Calculated properties

* AlB3N4 in P-43m: HSE06@PBE calculated smallest direct gap 4.998 eV
* TaIrNiAl in P4mm: DFT (PBEsol) volume 13.7 Å³/atom
* WC-type molybdenum phosphide: DFT (r2SCAN) density of states within about 0.2 eV of the Fermi level 0.372 states/eV per atom, mean Fermi velocity 6.410 10⁵ m/s, Drude plasma energy (mean over directions) 5.497 eV, Drude plasma energy (in the basal plane) 5.178 eV, Drude plasma energy (along c) 6.084 eV, resistivity times mean free path, ρλ (mean over directions) 11.46 10⁻¹⁶ Ω m²
* rutile germanium dioxide in P4_2/mnm, No. 136, under biaxial strain of +4.5% in the (100) plane, other dimensions fixed: DFT-LDA calculated band gap 0.26 eV; vs measured: unstrained GeO2 (rutile, P42/mnm): band gap = 4.68 eV
* cubic strontium chloride, under biaxial strain of +0.5% in the (110) plane: DFT (PBEsol) lowest optical phonon at the zone centre (negative if imaginary) 137.1 cm⁻¹, mean lattice thermal conductivity at 300 K 2.643 W/(m K), mean lattice thermal conductivity at 300 K with a single isotope of each element 2.662 W/(m K); vs measured: unstrained SrCl2 (Fm-3m): thermal conductivity = 2.3 W/(m K) (300 K)
* LiInSe2 in R-3m: DFT (PBEsol) shear modulus (Hill average) 30.22 GPa, Young's modulus (Hill average) 74.07 GPa, elastic constant C11 103.4 GPa, elastic constant C12 29.04 GPa, elastic constant C13 21.35 GPa
* tetragonal rutile tin dioxide, under biaxial strain of -1% in the (001) plane: AM05+SOC energy relative to the unstrained cell 2.474 meV/atom, mean in-plane stress, positive in tension -3.002 GPa
* wurtzite AlN in P63mc, +3% uniaxial strain along [1-100], other dimensions held: r2SCAN+D3(BJ) hole mass (harmonic mean over directions) 0.681 m_e
* molybdenum monoboride in P-6m2, No. 187: DFT (PBEsol) density 7.941 g/cm³, mean distance to the nearest neighbour 2.260 Å, lattice constant a 2.939 Å, lattice constant c 2.984 Å, mean distance from the B site to its 6 nearest neighbours 2.260 Å; vs measured: MoB (α, I41/amd): density = 8.65 g/cm³
* α-alane (aluminum hydride): LDA (VWN) calculated band gap 2.18 eV; vs measured: optical gap = 3.72 eV (powder, UV-vis diffuse reflectance absorption edge)
* A15 SiTa3 in Pm-3n, No. 223: DFT (PBEsol) density 14.54 g/cm³, mean distance to the nearest neighbour 2.611 Å, lattice constant a 5.071 Å, mean distance from the Ta site to its 14 nearest neighbours 2.947 Å; vs measured: SiTa3 (PTi3 type, P42/n): density = 14.11 g/cm³
* AlNb in P-3m1, No. 164: DFT-LDA volume 16.6 Å³/atom